First-principles data

formula; symmetry; system; theory; remark; result; lab value
Cu4SiGeS4Te2; Cm; -; DFT-HSE06; doubtful: it includes the strain energy of another functional's geometry; energy of mixing ΔE_mix (reference states: Cu2GeS2Te and Cu2SiS2Te, both in space group Imm2) 0.352 meV/atom; -
Pt2Sr2Si3Ge3; C2; -; HSEsol; -; computed bandgap 0.00 eV; -
InCuPtTi; F-43m; -; LAK; -; average volume per atom 16.5 Å3/atom; -
ZnCuBa4; P4/mmm; -; DFT-r2SCAN; without LO-TO splitting; ω_max(Γ) 108 1/cm; -
AlLiC2O6; R-3; -; DFT-PBEsol; without LO-TO splitting; ω_max(Γ) 1446 1/cm; -
Ta3TiN4; P-6m2; -; RPA@r2SCAN; doubtful: it includes the strain energy of another functional's geometry; ΔH_f -1.16 eV per atom; -
CaTiNi2; P4/mmm; -; HSE12; -; computed bandgap 0.00 eV; -
WC-type niobium nitride; P-6m2; at a pressure of 2.5 GPa; DFT-r2SCAN; -; "average DOS within approximately ±0.2 eV of the Fermi level 0.090 states/eV per atom; shear modulus (VRH average) 231.5 GPa; Hill Young's modulus E_H 567.0 GPa; elastic stiffness c11 617.4 GPa; elastic stiffness c12 224.8 GPa; elastic stiffness c13 146.4 GPa"; "NbN (hexagonal epsilon, P63/mmc) at ambient pressure: shear modulus = 201 GPa (ceramic, 300 K, ultrasonic measurements); NbN (hexagonal) at ambient pressure: Young's modulus = 480 GPa"